Computed values

| compound | symmetry | case | expt. | functional | remark | result |
|---|---|---|---|---|---|---|
| fluorite-type platinum dialuminide | Fm-3m | - | - | DFT-LDA | - | DOS within ~0.4 eV of EF 0.396 states/eV per atom |
| Fe4Pt4Ni3Pd | P1 | - | - | r2SCAN meta-GGA | - | DOS within ~0.4 eV of EF 0.742 states/eV per atom; spin polarisation in the vicinity of the Fermi level -59.67 %; max. atomic spin moment ms 3.290 μ_B |
| Ti₃MoSi₃Ge | Pmm2 | ε_biaxial = -2.4%, strain plane (001) in the ordered-cell basis | - | r2SCAN meta-GGA | - | DOS within ~0.4 eV of EF 0.562 states/eV per atom |
| WMo₃N₄ | P-6m2 | neutral Mo vacancy defect (site 1 of 2), calculated in a cell of 32 atoms | - | GGA-PBEsol | - | DOS within ~0.4 eV of EF 0.381 states/eV per atom |
| InMo | Pm-3m | - | - | GGA-PBEsol | - | DOS within ~0.4 eV of EF 1.079 states/eV per atom; ΔE_mix vs. Im-3m Mo and Im-3m In 535.9 meV atom⁻¹ |
| HfTaC₂ | R-3m | neutral Ta vacancy defect, calculated in a cell of 32 atoms | - | WC | - | DOS within ~0.4 eV of EF 0.226 states/eV per atom |
| bcc molybdenum | - | - | - | GGA-PBEsol | - | DOS within ~0.4 eV of EF 0.639 states/eV per atom |
| hexagonal close-packed yttrium | - | - | - | GGA-PBEsol | - | DOS within ~0.4 eV of EF 1.651 states/eV per atom |
| tungsten | Im-3m | - | shear modulus = 160.6 GPa (bcc), Young's modulus = 411 GPa (isotropic), C11 = 522.4 GPa (single crystal, 300 K), C12 = 204.53 GPa (bcc, single crystal, 300 K, adiabatic), C44 = 151 GPa (bcc, single crystal, 298 K) | DFT-LDA | - | DOS within ~0.4 eV of EF 0.488 states/eV per atom; isotropic shear modulus μ (Hill approximation) 162.9 GPa; isotropic Young's modulus in the Voigt–Reuss–Hill (VRH) scheme 423.4 GPa; second-order elastic constant C11 583.6 GPa; second-order elastic constant C12 236.7 GPa; second-order elastic constant C44 156.2 GPa |
| ZrWC2 | P-6m2 | Hf substituting for Zr, 25% Hf | - | SCAN | - | DOS within ~0.4 eV of EF 0.509 states/eV per atom |
| LaNiBN | P4/nmm | Zn atom occupying a Ni lattice site, 1 out of 8 | - | r2SCAN meta-GGA | - | DOS within ~0.4 eV of EF 0.427 states/eV per atom |
| CaZn₂Sb₂ | P-3m1 | Sn atom occupying a Sb lattice site, 1 out of 12 | - | r2SCAN meta-GGA | - | DOS within ~0.4 eV of EF 0.110 states/eV per atom |
| WSiC2 | P3m1 | neutral C vacancy (next to 1 Si and 3 W), 32-atom cell | - | GGA-PBEsol | - | DOS within ~0.4 eV of EF 0.334 states/eV per atom |
| MoVS₄ | P-6m2 | neutral vanadium vacancy defect, calculated in a cell of 24 atoms | - | PBE+D3(BJ) | - | DOS within ~0.4 eV of EF 0.298 states/eV per atom |
| half-Heusler MgPtSb | - | neutral Sb antisite on the Pt site, calculated in a cell of 24 atoms | - | LAK | - | DOS within ~0.4 eV of EF 0.260 states/eV per atom |
| Zr2N | P42/mnm | neutral Zr vacancy, 24-atom cell | - | GGA-PBE | doubtful: the average over energy may be far from the value at the Fermi level itself, and can even change the other way | DOS within ~0.4 eV of EF 0.609 states/eV per atom |
| PdAu4Cu3Sn4 | C2/m | neutral Pd-on-Cu antisite (site 1 of 3), 36-atom cell | - | DFT-LDA | - | DOS within ~0.4 eV of EF 0.336 states/eV per atom |
| SrPd₂Ge₂ | Fmmm | - | - | vdW-DF-cx | - | DOS within ~0.4 eV of EF 0.530 states/eV per atom |
| zinc-blende GaBi | F-43m | In substituting for Ga, 1 in 16 | - | GGA-PBE | - | DOS within ~0.4 eV of EF 0.098 states/eV per atom |
| WMoTe4 | - | Cl substituting for Te (site 2 of 4) in a sheet, 1 in 24 | - | GGA-PBE | - | DOS within ~0.4 eV of EF 0.274 states/eV per atom |
| Ti₃Se₄ | P6₃/m | - | - | GGA-PBE | - | DOS within ~0.4 eV of EF 0.625 states/eV per atom |
| TaVNbWO₈ | Imm2 | - | - | WC | - | DOS within ~0.4 eV of EF 0.353 states/eV per atom |
| SnGe₅Si₂ | P3m1 | P atom occupying a Si lattice site (site 2 of 2), 1 out of 8 | - | GGA-PBEsol | - | DOS within ~0.4 eV of EF 0.149 states/eV per atom |
| Li₂CuSn | F-43m | Ni atom occupying a Cu lattice site, doped with 25% nickel | - | DFT-LDA | doubtful | DOS within ~0.4 eV of EF 0.334 states/eV per atom |